| formula | space group | method | bulk modulus [GPa] | measured |
|---|---|---|---|---|
| Nb6GeC3 | P21/m | r²SCAN | 196 | - |
| ZnBiO2Cl | P2_1/m, No. 11 | r2SCAN+rVV10 | 42 | - |
| CuMg2Ba2P3 | P6_3/mmc, No. 194 | r2SCAN+rVV10 | 60 | - |
| iron rhodium | R-3m, No. 166 | r²SCAN | 214 | - |
| Ga2Sc5Sb | Cmcm, No. 63 | r2SCAN+rVV10 | 80 | - |
| Sr2Au3Zn2 | Cmcm | r²SCAN | 63 | - |
| ReTaSi | P-62m, No. 189 | r2SCAN+rVV10 | 281 | - |
| Ni4H | Pm-3m, No. 221 | r²SCAN | 212 | - |
| Sc3AlO6 | R-3 | r2SCAN+rVV10 | 197 | - |
| CsInS2 | C2/c | r²SCAN | 25 | - |
| V4FeLi3O12 | C2, No. 5 | r2SCAN+U | 81 | - |
| Rh | Fm-3m | r²SCAN | 283 | bulk modulus 270 GPa |
| In4AgCa | Cmcm, No. 63 | GGA-PBEsol | 53 | - |
| Sc3SbSe2 | C2/c, No. 15 | r²SCAN | 79 | - |
| Hg2La5 | C2/c, No. 15 | r²SCAN | 34 | - |
| Sn5GaMn6Hf | P-6m2, No. 187 | r²SCAN | 69 | - |
| Mn3Co4Al | I4/mmm | r²SCAN | 202 | - |
| Ni3Fe2(SeO3)6·2H2O | P-1, No. 2 | r2SCAN+U | 46 | - |
| Nb5Al2C3 | R-3m | GGA-PBEsol | 202 | - |
| K2MnF6 | Fm-3m | r²SCAN | 24 | - |
| SrAl2O(BO3)2 | R-3c | r²SCAN | 104 | - |
| HfCu2Te3 | C2/m, No. 12 | r²SCAN | 46 | - |
| CuLaSe2 | P2_1/c, No. 14 | r²SCAN | 63 | - |
| lithium niobite (LiNbO2) | - | r2SCAN+rVV10 | 171 | - |
| Al24Zn3O40 | Cm, No. 8 | r²SCAN | 202 | - |
| MnSb4O12 | P1 | r2SCAN+U | 126 | - |
| Pd5HoAs | P4/mmm, No. 123 | r²SCAN | 149 | - |
| BiAgPd3 | Cm, No. 8 | r2SCAN+rVV10 | 140 | - |
| ZnNi3Y4 | Pmm2, No. 25 | r²SCAN | 75 | - |
| CsNaTiO3 | Cmcm | r2SCAN+rVV10 | 68 | - |
| Co4GaGe3 | R3 | r²SCAN | 172 | - |
| Zr6CO2 | P-31m | r²SCAN | 166 | - |